DFT results

compound	symmetry	case	theory	remark	result	experiment
SnF2	P41212	-1.6% uniaxial strain along [100]	PBE	-	E$_{strained}$ − E$_{unstrained}$ 0.124 meV atom⁻¹; uniaxial tensile stress (negative in compression) -0.115 GPa	-
diamond cubic Si	Fd-3m	-	PBEsol	-	mean atomic volume 20.0 A^3/atom	volume 20.02 Å³/atom (298 K, diffraction)
SrScIr$_4$	F-43m, #216	(001)-plane biaxial strain: +3%	PBEsol	-	ρ$_{calc}$ 13.98 g/cc; mean NN distance 2.736 angstrom; min. Sr–1NN distance 3.121 angstrom; longest Sr bond length in the first coordination shell 3.267 angstrom; (001) out-of-plane strain -3.925 %	-
RbKCa2F6	Fm-3m	+1% uniaxial strain along [001]	r2SCAN	doubtful	reciprocal of the direction-averaged inverse hole effective mass 3.737 m_0	-